Computed values

| Crystal | Symmetry | System | experiment | Method | Remark | Result |
|---|---|---|---|---|---|---|
| monoclinic HfSn₂S₄ | C2/m | - | - | HSE06 with spin-orbit coupling where it matters, over all directions | - | effective mass of electrons 0.56 mₑ |
| hexagonal InN | P6₃mc | - | - | r2SCAN, with independent particles | - | k_film(193 nm) 1.20; Re(ñ) of the film at 193 nm 2.07 |
| orthorhombic Cu₂Ge₂AsP₃ | Pmn2₁ | - | - | r2SCAN | - | magnetic moment per atom 0.00 μ_B/atom |
| cubic Sc₄C₃ | I-43d | - | bulk modulus = 157 GPa | r2SCAN | - | bulk modulus 118 GPa |
| YCuSi | P63/mmc | gap: HSE06 | - | an index that was given by hand | with an index that was given by hand | best focus (BF) difference between two pitches on the photomask 9.8 nm; film thickness required to reach an optical density of 3 at 193 nm 42 nm; dense L/S contrast of the mask 92.1 %; Re(ñ) of the film at 193 nm 1.47; k_film(193 nm) 2.60 |
| (001)-oriented orthorhombic HoScS₃ surface | Pnma | - | - | r2SCAN | - | E_surf 0.88 J/m^2 |
| trigonal TiTa₂ | P-3m1 | - | - | r2SCAN+rVV10 | - | mass density 12.89 g/cm³; formation energy with respect to competing phases 59 meV/atom; E_coh 7.14 eV atom⁻¹; D(E_F) 1.25 per eV per atom |
| monoclinic CoTiN₂ | C2/m | - | - | r2SCAN | - | atomic volume 9.0 Å³/atom |
| tetragonal NbS₄ | P4/mcc | - | - | r2SCAN | - | E_form -0.65 eV atom⁻¹ |
| tetragonal Ag₂HgAl₂ | I4/mmm | - | - | G0W0 from r2SCAN | - | G0W0 quasiparticle lifetime of electrons 2 eV above the Fermi level 11.4 fs; inelastic mean free path of electrons at 2 eV from one-shot GW 13.2 nm; inelastic mean free path of electrons at 5 eV from one-shot GW 3.7 nm; τ_h at 2 eV (G₀W₀) 11.5 fs; hole IMFP at 2 eV (G0W0) 13.0 nm |
| monoclinic CoFe₃IrS₁₃ | P2₁ | - | - | DD-r2SCANH with spin-orbit coupling | - | calculated E_g 0.95 eV |
| Ba7Bi8O24 | R32 | - | - | r2SCAN+rVV10 | - | smallest eigenvalue of the plasma frequency tensor 3.43 eV; ratio of the two largest principal plasma energies (smaller/larger) 1; planar-surface α_s 55 %; luminous transmittance in daylight (10 nm film) 90 %; Q_LSP (−ε′/ε″) at 633 nm 0.00; reflectance at 633 nm 2 % |
| tetragonal LaScPd₂SnTe | P-4m2 | - | - | PBEsol | - | elastic shear modulus 31 GPa; Young's modulus (Y) 83 GPa |
| ScWB4 | P2/m | temperature: 600, bands: hse06, doping: 20 | - | Boltzmann transport at a constant relaxation time (r2SCAN's bands fitted to HSE06's, with spin-orbit coupling) | - | constant-relaxation-time thermoelectric power for 10²⁰ electrons/cm³ at 600 K -58 μV/K; transport effective mass of electrons for n = 10²⁰ cm⁻³ at 600 K 0.43 mₑ; Fermi surface complexity factor at 600 K for an electron concentration of 10²⁰ cm⁻³ 2.4; p-type Seebeck coefficient S (CRTA, p = 10²⁰ cm⁻³, T = 600 K) -8 μV/K; conductivity effective mass at a hole concentration of 10²⁰ cm⁻³ and 600 K 0.73 mₑ; p-type Fermi surface complexity factor N_v*K* at 10²⁰ cm⁻³ and 600 K 1.3 |
| orthorhombic InGaSe₃ | Cmc2₁ | - | - | r2SCAN+rVV10 | - | elastic shear modulus 18 GPa; Young's modulus (Y) 46 GPa |
| rhombohedral SnPTe₃ | R-3 | - | - | r2SCAN with the gap of HSE06, with independent particles | - | k_film(365 nm) 3.17; Re(ñ) of the film at 365 nm 3.35 |
| cubic CsFeO₂ | - | - | - | r2SCAN+U | - | mass density 4.71 g/cm³; formation energy with respect to competing phases 23 meV/atom |
| tetragonal In₂SeS₂ | I4₁md | - | - | AMSET without the carriers' screening of phonons (r2SCAN's bands fitted to HSE06's, with spin-orbit coupling) | - | AMSET-calculated hole mobility μ_h at 900 K 0.0 cm² V⁻¹ s⁻¹; p-type PF_max (AMSET, 900 K) 1.1 μW/(cm K²); Seebeck coefficient calculated with AMSET at 900 K and a hole concentration of 10¹⁹ cm⁻³ 575 μV/K; ZT_max (p-type, T = 900 K, κ_ph assumed) 0.09; hole drift mobility along the second-best axis at T = 900 K from AMSET 0.0 cm² V⁻¹ s⁻¹; hole POP scattering rate at 900 K (undoped crystal) 846.2 per ps |
| Ba2WO5 | Pca21 | - | - | r2SCAN | - | mass density 6.25 g/cm³; formation energy with respect to competing phases 92 meV/atom; E_coh 6.14 eV atom⁻¹ |
| CeMgSbN | P4/nmm | (103) surface | - | r2SCAN | may be polar | E_surf 0.68 J/m^2 |
| tetragonal W₆Mo₄Tc₃Al | P4/mmm | - | - | PBEsol | - | elastic shear modulus 135 GPa; Young's modulus (Y) 350 GPa |
| La4Te3I2 | P-3m1 | - | - | vdW-DF-cx | - | atomic volume 35.6 Å³/atom |
| triclinic CaCo₆O₁₂ | P-1 | - | - | r2SCAN+U | - | E_form -1.25 eV atom⁻¹ |
| orthorhombic Ni₄GaGe₃ | Pmc2₁ | - | - | r2SCAN | - | elastic shear modulus 70 GPa; Young's modulus (Y) 181 GPa |